Calculated properties

[r2SCAN meta-GGA] UW3N8 in Pm-3m, cubic: density of states within about 0.4 eV of the Fermi level = 0.512 states/eV per atom
[SOGGA] IrCo2NiAl4 in R-3m, rhombohedral, substitutional Ge impurity at the Al site (next to 6 Al, 4 Co, 3 Ir and 1 Ni), 1 in 16: density of states within about 0.4 eV of the Fermi level = 0.477 states/eV per atom, spin polarisation near the Fermi level = -7.73 %, net spin moment of the cell = 5.041 μB, largest spin moment on one atom = 0.494 μB
[HSE06 hybrid DFT] HgZn2S3 in R3, rhombohedral, neutral Zn-on-Hg antisite (site 1 of 2), 24-atom cell, from the pure elements (remark: doubtful: it includes the strain energy of another functional's geometry): defect formation energy = -1.60 eV
[MS0] BaAu2SnS4 in I222, orthorhombic, (010) surface plane, 7.7 Å film (remark: doubtful: it includes the strain energy of another functional's geometry): surface energy = 0.09 J/m2
[r²SCAN+SOC] MgHf12Al3 in P4/mmm, tetragonal, neutral H in an interstitial position, 32-atom cell: density of states within about 0.4 eV of the Fermi level = 0.750 states/eV per atom
[SG4] Nb2RuIr9 in P4/mmm, tetragonal, neutral Ru-on-Nb antisite, 48-atom cell, from the pure elements (remark: doubtful: it includes the strain energy of another functional's geometry): defect formation energy = 2.71 eV
[r2SCAN meta-GGA] Cd2Hg2SSe3 in P3m1, trigonal: lattice constant a = 4.314 Å, lattice constant c = 14.06 Å
[rVV10] Cr3CoTe8 in C2/m, monoclinic: volume = 26.0 Å³/atom
[DFT (PBEsol)] Y6Ge2SbSe3 in P-1, triclinic: density of states within about 0.4 eV of the Fermi level = 0.244 states/eV per atom
[r2SCAN meta-GGA] TaW2Mo in P4mm, (110) surface, 9.0 Å film: mean distance to the nearest neighbour = 2.682 Å, distance between the film's outermost nuclei = 6.714 Å, shortest distance between two atoms = 2.644 Å
[HSE06 hybrid DFT] Ag3PS4 in Pmn21, orthorhombic, substitutional Bi impurity at the S site (site 2 of 3), 1 in 16: computed widest gap near the Fermi level = 0.837 eV, computed gap between filled and empty levels = 0.000 eV; vs measured: undoped Ag3PS4 (Pmn21): band gap = 2.43 eV (powder, diffuse reflectance)
[HISS] In2GaAlTe4 in C2, monoclinic: computed band gap = 1.13 eV
[PBEsol+DMFT] WVO4 in Pmn21, orthorhombic, (100) surface plane, 7.0 Å film: largest lasting moment of a d shell in the paramagnet = 2.779 μB, largest instantaneous moment of a d shell = 2.926 μB
[DFT-LDA] Ni2Ge in P63/mmc, hexagonal: density of states within about 0.4 eV of the Fermi level = 0.540 states/eV per atom
[HSE06 hybrid DFT] InTe in Fm-3m, cubic, substitutional Pd impurity at the In site, 1 in 27: density of states within about 0.4 eV of the Fermi level = 0.393 states/eV per atom
[r²SCAN+D3(BJ)] AgHS in Aem2, orthorhombic, substitutional P impurity at the S site, 1 in 8 (remark: doubtful: it relaxed to a cell whose proportions differ from the given one's by over 8%): computed widest gap near the Fermi level = 2.092 eV, computed gap between filled and empty levels = 0.000 eV